revPBE+D3 run on cubic perovskite potassium niobium oxide finished: enthalpy of formation = -2.47 eV/atom [experimental value: KNbO3 (orthorhombic perovskite, Amm2): formation enthalpy -1336 kJ/mol (powder, 298 K, oxide melt solution calorimetry with thermochemical cycle)]
LDA run on monoclinic sodium trititanate (space group P21/m, no. 11) finished: enthalpy of formation = -3.07 eV/atom [experimental value: formation enthalpy -3481.9 kJ/mol (monoclinic, 298 K)]